Computed values

Formula  Symmetry  Case  Functional  Remark  Result  expt.
InSc₃SeTe₅  R3m  -  r2SCAN+D3(BJ)  -  effective mass of electrons 0.41 mₑ  -
CSe2  C2221  -  DFT (r2SCAN)  -  mean atomic volume 21.0 Å³/atom  -
CuNbO3  C2/m  +2% biaxial strain in the (001) plane  GW (G₀W₀@r2SCAN)  -  theoretical minimum direct energy gap 2.328 eV  unstrained CuNbO3 (C2/m): smallest direct gap 2.09 eV (powder, diffuse reflectance)
PtNiAl₂  Fm3̄m  -  DFT (LDA)  -  theoretical bandgap 0.00 eV  -
MnRh2Ga  Fm-3m  +0.75% uniaxial strain along [001]  hybrid DFT (HSE06)  -  net magnetization 1.19 μB per atom  -
indium phosphide  P4₂/mnm  -  hybrid DFT (HSE06)  -  theoretical bandgap 1.61 eV  InP (phase not stated): band gap 1.35 eV (direct, approximate)
Sb₃Se₂  R3̄m  -  WC  -  min. optical phonon freq. at Γ (imag. as negative) 45.80 1/cm  -
Ba₂AuO₄  I4/mmm  -  vdW-DF3-opt2  -  density of states within about 0.2 eV of the Fermi energy 0.094 states/eV per atom  -
PtCuAl  Imm2  -  DFT (LDA)  -  mean atomic volume 13.1 Å³/atom  -
Au2Al2Se3S  Pm  -  HSE06+D3  -  theoretical bandgap 2.45 eV  -
Rb₂LiScF₆  Fm3̄m  -  DFT (r2SCAN)  -  min. optical phonon freq. at Γ (imag. as negative) 103.5 1/cm; ⟨ε_∞⟩ 2.227; static refractive index n(0) averaged over directions 1.492; birefringence Δn (n_e − n_o) 0.000  -
PtPd₂Mg  P4/mmm  -  hybrid DFT (HSE06)  doubtful: it includes the strain energy of another functional's geometry  E_form -0.62 eV per atom  -